Simulation summary

According to vdW-DF3-opt2, Pb2TeCl2 [R-3m] has a mean atomic volume of 31.9 Å³/atom. According to HSE12+SOC, tetragonal TiSi [P4/mmm] has a DOS near EF (about ±0.2 eV) of 0.346 states/eV per atom and an average vF of 6.159 10⁵ m/s. According to optB88-vdW, trigonal Al6P2AsSb3 [P3m1] (remark: doubtful: the gap is so narrow that the bands may be inverted) has a mh* (harmonic average over directions) of 0.266 mₑ. According to rVV10, trigonal Zr4STe7 [P3m1] has a ρ_calc of 5.850 g/cm3, an average nearest-neighbor distance of 2.895 Å, a cell parameter a of 3.925 Å, a c of 27.46 Å and a ⟨dNN⟩ (Zr site, 6-fold coordination) of 2.912 Å. At the r²SCAN level, orthorhombic CdMg2STe2 [C222] shows a mean atomic volume of 27.1 Å³/atom. At the HSE06 level, trigonal SrMn2P2 [P-3m1] (remark: doubtful: it relaxed to a cell whose proportions differ from the given one's by over 8%; without LO-TO splitting) shows a highest optical phonon frequency at Γ of 278 cm⁻¹. At the G0W0+BSE level, tetragonal CsRbLi2S2 [P4mm] shows a binding energy of the first direct exciton of 0.546 eV, a lowest optically allowed excitonic transition energy of 4.163 eV and a real part of the complex refractive index at 589 nm with excitonic effects of 2.043. According to LDA, In4GaAsSb4 [Imm2] (+2.4% biaxial strain in the (001) plane, other dimensions held) has an E(ε) − E(0) of 11.77 meV atom⁻¹ and a mean in-plane stress σ∥ (positive = tensile) of 2.377 GPa. According to r²SCAN, monoclinic HfPt [P21/m] has an enthalpy of formation of -1.22 eV/atom. As measured, HfPt (Cmcm) has a formation enthalpy of -226 kJ/mol (experimental value quoted from Gachon et al.). At the r²SCAN level, cubic Ga4AsBi3 [P-43m] shows a mean atomic volume of 29.5 Å³/atom. At the HSE06 level, cuprite Cu2O shows a calculated lowest direct band-gap energy E_dir of 2.082 eV. Measurements on it find a band gap of 2.1 eV (direct). At the PBEsol level, cubic Sr2Si [Fm-3m] shows a mean atomic volume of 35.6 Å³/atom. Measurements on Sr2Si (Pnma) find a volume of 33.35 Å³/atom (diffraction).